First-principles data

crystal	symmetry	system	method	remark	result	observed
Mg₁₅SnTe₈S₈	No. 5	(203̄) face	r²SCAN	-	surface energy 0.45 J/m²	-
Ca3Cr2Ti3O12	Ia-3d	-	r²SCAN+U	the magnetic order is undecided	largest atomic moment 2.44 μB; magnetisation 0.07 T; lead of parallel spins over the best other order 0.0 meV per magnetic atom	-
Ti₂SiC MAX phase	-	(101̄0) face	PBEsol	-	work function 4.17 eV	-
Lu₂Cu₂Sn	No. 127	(210) face	r²SCAN	-	work function 4.15 eV	-
PbZn₁₅Ta₈N₂₄	No. 1	-	HSE06	-	volume 13.0 Å³ per atom	-
Ba₃Bi₄O₁₂	No. 229	(310) face	r²SCAN+rVV10	-	surface energy 0.96 J/m²	-
K₂MgBr₄	No. 139	-	r²SCAN+rVV10	-	density 3.15 g/cm³; energy above competing phases 37 meV/atom; cohesive energy 3.21 eV/atom	-
InSiSe₃	No. 162	-	optB86b-vdW	-	barrier to sliding 1.48 meV/Å²; barrier to sliding, at the harder gap if there are two 1.48 meV/Å²	-
cadmium orthosilicate	No. 62	-	r²SCAN	-	density 4.85 g/cm³; energy above competing phases 47 meV/atom; cohesive energy 4.62 eV/atom	-
GaNbV2O8	Cm	-	HSE06	-	calculated band gap 2.54 eV	-
LuBiO₄	No. 13	-	r²SCAN	-	shear modulus 32 GPa; Young's modulus 90 GPa	-
Cu₂NiO₄	No. 15	(010) face	r²SCAN	may be polar	surface energy 0.89 J/m²	-
HfNiSi	No. 62	-	r²SCAN	-	mean energy of a set of vacancies 2.50 eV	-
epsilon-cobalt	No. 213	-	r²SCAN	-	volume 10.9 Å³ per atom	Co (Fm-3m): volume = 11.13 Å³/atom (diffraction)
Bi3InS6	P21/m	-	optB86b-vdW	-	volume 24.4 Å³ per atom	-
Fe5Ni6Ge	P4/mmm	(001) surface	r²SCAN	-	work function 4.30 eV	-
CaTiTeO₆	No. 149	-	derived from HSE06, and from the study of self-trapping (r²SCAN, with the carrier's self-interaction removed), with any spin-orbit correction	-	calculated band gap, with any spin-orbit shift, less the depth of the self-trapped electron's level 3.20 eV	-
calcite lutetium borate	No. 167	-	PBEsol, at the ground state's structure	-	estimated depth of Ce³⁺'s 5d level below the conduction band 0.98 eV	-
Tm2GeTe	R-3m	(10-14) surface	RPBE	on (10−14), next to Ge and Tm	barrier to splitting gaseous N2 in RPBE 1.77 eV; energy of N2's fragments side by side in RPBE -1.02 eV	-
Ba₅V₃O₁₂F apatite	-	-	r²SCAN+rVV10	-	shear modulus 28 GPa; Young's modulus 75 GPa	-
Cu2MgSiS4	I-42m	-	r²SCAN+rVV10	-	shear modulus 32 GPa; Young's modulus 84 GPa	-
orthorhombic TiNiSi	-	(013) face, no spin	r²SCAN	-	work function 4.41 eV	-
Y₂Si₃O₃N₄ melilite	-	-	PBEsol	-	volume 11.7 Å³ per atom	-
Zr5Ge2	C2/c	-	r²SCAN	-	net magnetic moment 0.00 μB per atom	-